Computed values

Crystal  Symmetry  Case  Functional  Remark  Result  lab value
nickel monosilicide (NiSi)  Pmmn  sheared by +3.38% between the [001] and [010] axes  GGA-PBEsol  -  reflectance at 589 nm 52.51 %; refractive index at 589 nm 3.415; extinction coefficient at 589 nm 3.045; refractive index at 193 nm 1.748; extinction coefficient at 193 nm 2.743  NiSi (Pnma): refractive index 1.541 (at 1549.8 nm, polycrystalline film)
PtFe6Ni7  P4/mmm  -  GGA-PBEsol  -  density 10.00 g/cm³; mean distance to the nearest neighbour 2.483 Å; lattice constant a 2.518 Å; lattice constant c 24.65 Å; mean distance from the Pt site to its 12 nearest neighbours 2.600 Å  -
zircon-type lutetium vanadate  I41/amd  -  GGA-PBEsol  -  electron effective mass 1.09 m_e  -
MnAu4Mg3  I4/mmm  -  PBEsol+DMFT  -  largest lasting moment of a d shell in the paramagnet 3.691 μB; largest instantaneous moment of a d shell 3.784 μB  -
Cu8Co  I4/mmm  -  GAM  -  density of states within about 0.2 eV of the Fermi level 0.634 states/eV per atom; spin polarisation near the Fermi level -45.35 %; largest spin moment on one atom 1.817 μB  -
Ta2Co3Cu  R-3m  -  AM05  doubtful: it includes the strain energy of another functional's geometry  formation energy -0.14 eV/atom  -
Cu2Ag6In  Immm  -  GGA-PBEsol  -  volume 16.0 Å³/atom  -
Zn3SSeTe  Imm2  -  MACE-MPA-0 (machine-learned potential)  -  lowest optical phonon at the zone centre (negative if imaginary) 49.20 cm⁻¹  -
hcp nickel  -  +3% uniaxial strain parallel to [0001]  GGA-PBEsol  -  density of states within about 0.2 eV of the Fermi level 1.919 states/eV per atom; mean Fermi velocity 2.251 10⁵ m/s; spin polarisation near the Fermi level -82.28 %; largest spin moment on one atom 0.622 μB; energy relative to the unstrained cell 8.403 meV/atom; uniaxial stress, positive in tension 9.039 GPa  unstrained Ni (Fm-3m): ordered moment 0.6 μB (for Ni, reduced to saturation at 0 K)
ZrSn2S4Se2  Cm  +1.6% uniaxial strain along [010]  LDA  -  electron effective mass 0.74 m_e  -
1T-PtS2  P-3m1  +1.12% shear strain between [1-100] and [0001]  r2SCAN+D3(BJ)  -  energy relative to the unstrained cell 0.187 meV/atom; shear stress 0.285 GPa  -
Zr3Pt2NiGe3  P3m1  under biaxial strain of +1% in the (11-20) plane  HSE06  -  calculated smallest direct gap 1.746 eV; hole mass (harmonic mean over directions) 0.432 m_e; energy relative to the unstrained cell 3.192 meV/atom; mean in-plane stress, positive in tension 2.718 GPa  -